PBEsol run on triclinic LaNiO₄ (P1̄, triclinic), +2% uniaxial deformation along [001], cell otherwise fixed (remark: without LO-TO splitting) finished: ω_max(Γ) = 906 cm⁻¹
HSE06 run on tetragonal Mg₂LaZn₂ (I4/mmm, tetragonal), -2% biaxial strain parallel to (110) finished: min. optical phonon freq. at Γ (imag. as negative) = 94.92 cm⁻¹
AM05 run on orthorhombic Ti₂NbCN₂ (Imm2, orthorhombic) finished: computed band gap = 0.00 eV
r2SCAN+rVV10 run on trigonal HfZr₂Se₃Te₃ (P3m1, trigonal), pressure: 4.5 GPa finished: density of states within about 0.2 eV of the Fermi energy = 0.226 states/eV per atom
r²SCAN run on cubic ScCo₂Hf (Fm3̄m, cubic) finished: V/N = 15.6 Å^3/atom
HSE06 run on TlGa3Al2As6 (P3m1), on the lattice of TlGa3Al2P6 finished: computed band gap = 0.91 eV
PBEsol run on monoclinic MgCu₂SiSTe₃ (Cm, monoclinic) finished: average electron effective mass = 0.15 m0
r²SCAN run on monoclinic CuCdAlS₃ (Cm, monoclinic) finished: average electron effective mass = 0.21 m0
PET-OMat-S (machine-learned potential) run on tetragonal PdCuZnAl (P4mm, tetragonal) finished: min. optical phonon freq. at Γ (imag. as negative) = 112.9 cm⁻¹
SevenNet-0 (machine-learned potential) run on monoclinic Na₂Ga₂TeSe₃ (C2, monoclinic) finished: min. optical phonon freq. at Γ (imag. as negative) = 34.49 cm⁻¹
PBEsol run on Zr2CoSi2 (C2/m), -0.8% uniaxial strain along [010] finished: min. optical phonon freq. at Γ (imag. as negative) = 122.6 cm⁻¹
HSE06 run on cubic ScCdPd₄ (F4̄3m, cubic), lattice fixed to that of ScCdNi₄ finished: min. optical phonon freq. at Γ (imag. as negative) = -85.60 cm⁻¹
rSCAN run on trigonal BaAg₂Se₂ (P3̄m1, trigonal) finished: computed band gap = 1.02 eV
r²SCAN run on triclinic Na₃LiSn₂O₆ (P1, triclinic) finished: ε∞ (isotropic average) = 2.945, orientationally averaged refractive index in the long-wavelength limit = 1.716
AM05 run on InSc3O6 (R-3) finished: V/N = 12.7 Å^3/atom
PBEsol run on cubic Ba₃Ca (Fm3̄m, cubic) finished: electron-phonon mass enhancement parameter λ = 0.521, electronic mean free path ℓ at 300 K = 3.630 nm
LDA run on cubic InGa₂Sn (Fm3̄m, cubic) (remark: doubtful) finished: density of states within about 0.2 eV of the Fermi energy = 0.370 states/eV per atom
PET-OMat-S (machine-learned potential) run on orthorhombic SnMoGe₂ (Pmc2₁, orthorhombic) (remark: without LO-TO splitting) finished: ω_max(Γ) = 253 cm⁻¹
PBEsol run on Hf2GeN4 (I-42d) finished: formation energy from the elements = -1.09 eV/atom
HSE06 run on tetragonal MnAgZnIn (P4mm, tetragonal) finished: computed band gap = 0.00 eV
PBEsol run on Mo3WN2 (Pmm2) finished: V/N = 11.8 Å^3/atom
DD-r2SCANH run on SnZrSe4 (I-4) finished: computed direct gap Eg,dir = 2.326 eV
PBEsol run on tetragonal SnSe₂ (I4̄2d, tetragonal), uniaxial [110] strain of -4.5% (remark: doubtful: it relaxed to a cell whose proportions differ from the given one's by over 8%) finished: V/N = 29.3 Å^3/atom [experiment: unstrained SnSe2 (P-3m1): volume = 25.73 Å³/atom (diffraction)]
PBEsol run on trigonal Pt₃CuAl₂ (P3m1, trigonal) finished: formation energy from the elements = -0.31 eV/atom